In experiments on unstrained BaCu2S2 (α, Pnma), the band gap is 2.3 eV. Calculations on beta-BaCu₂S₂ ((001) plane strained biaxially by +1.5%) with r2SCAN+D4 yield a calculated direct band gap of 0.575 eV.

Calculations on CsK₂Bi (Fm-3m) (constrained to the CsK₂Sb lattice) with MS2 yield a calculated direct band gap of 0.922 eV.

In the lab, unstrained ZnSe (zincblende, F-43m) shows a band gap of 2.67 eV. With HSE06@PBE, we obtain for ZnSe ((001) plane strained biaxially by +1.5%) a calculated direct band gap of 2.230 eV.

In the lab, KCaF3 (Pnma) shows a band gap of 10.86 eV. With PBEsol, we obtain for KCaF3 (Pm-3m) a calculated direct band gap of 6.384 eV.

In the lab, CdAl2Se4 (I-4) shows a band gap of 3.08 eV (13 K, optical energy gap). Calculations on defect chalcopyrite CdAl₂Se₄ (I-4) with PBE0@PBE yield a calculated direct band gap of 3.703 eV.

Calculations on half-Heusler TiCoSb (F-43m) (ε_biax = +2.4% in the (001) plane, all other strains zero) with HSE06 yield a calculated direct band gap of 2.378 eV.

Experiment gives SrS (Fm-3m) a smallest direct gap of 4.83 eV (NaCl type, single crystal, 2 K, direct gap at X point). Calculations on B1 SrS with GW (G₀W₀@PBE) yield a calculated direct band gap of 4.453 eV.

With PBEsol, we obtain for antifluorite K₂Se a calculated direct band gap of 2.297 eV.